Simulation summary

When trigonal Mo1 Ta5 [P-3m1] is calculated with MACE-MPA-0 (machine-learned potential), the bulk modulus is 219 GPa.
When ZnSc2O [R-3m] (on the lattice of MgSc2O) is calculated with GGA-PBEsol, the Debye temperature from elastic constants is 369.0 K.
We ran HSE on monoclinic P5 Y1 [P2_1/m] (+3% [100] uniaxial strain) and found that its calculated min. direct gap is 1.350 eV, its E_strained − E_unstrained is 5.503 meV per atom and its tension-positive uniaxial stress is 2.879 GPa.
We ran GGA-PBEsol on trigonal Ag3 Bi2 Pr1 [P-3m1] and found that its electronic density of states near the Fermi level (within about 0.2 eV) is 1.695 states/eV per atom, its DOS spin polarization near EF is 92.74 % and its highest spin magnetic moment among all atomic sites is 2.058 μ_B.
When monoclinic Al1 Fe1 O4 [P2_1/c] is calculated with HSE (remark: not the ground state), the highest spin magnetic moment among all atomic sites is 2.621 μ_B.
We ran HSE on phi-AgIn2 (+0.75% [001] uniaxial strain) (remark: doubtful: the k-mesh, or the interpolation on it, may be too coarse) and found that its E_strained − E_unstrained is 0.248 meV per atom and its tension-positive uniaxial stress is 0.290 GPa.
When monoclinic Ta5 W2 [C2/m] (-0.5% (001) biaxial strain) is calculated with GGA-PBEsol, the average volume per atom is 16.9 Å^3/atom.
When Pd8TeSe [C2] (-1% biaxial strain in the (001) plane) is calculated with HSE, the calculated E_gap is 0.00 eV.
When ZnIn2S2TeSe [P1] is calculated with rMS-RPBEl (remark: doubtful: it includes the strain energy of another functional's geometry), the E_f is -0.49 eV atom⁻¹.
When trigonal Cu1 O6 Si2 Zn1 [P3m1] is calculated with PBEsol+SOC, the calculated E_gap is 0.00 eV.
We ran HSE on orthorhombic N1 Sn1 Ti3 [Cmcm] and found that its average volume per atom is 14.7 Å^3/atom.
When orthorhombic O5 Ru4 [Cmcm] is calculated with HSE, the calculated E_gap is 0.00 eV.
We ran GGA-PBEsol on cubic CmO2 [Fm-3m] and found that its average volume per atom is 12.8 Å^3/atom.
We ran WC on Fe6AlGe [P-6m2] (spins alternating (0001) planes) (remark: doubtful: it includes the strain energy of another functional's geometry) and found that its relative energy vs. the run started from ferromagnetic order is 101.9 meV per Fe atom.
We ran LDA on Tl2O [R-3m] and found that its average volume per atom is 21.5 Å^3/atom. As measured, it has a volume of 22.51 Å³/atom (diffraction).
When trigonal Cd3 Mg1 Se6 Zn2 [P3m1] is calculated with WC, the hole eff. mass (directional harmonic avg.) is 0.275 m0.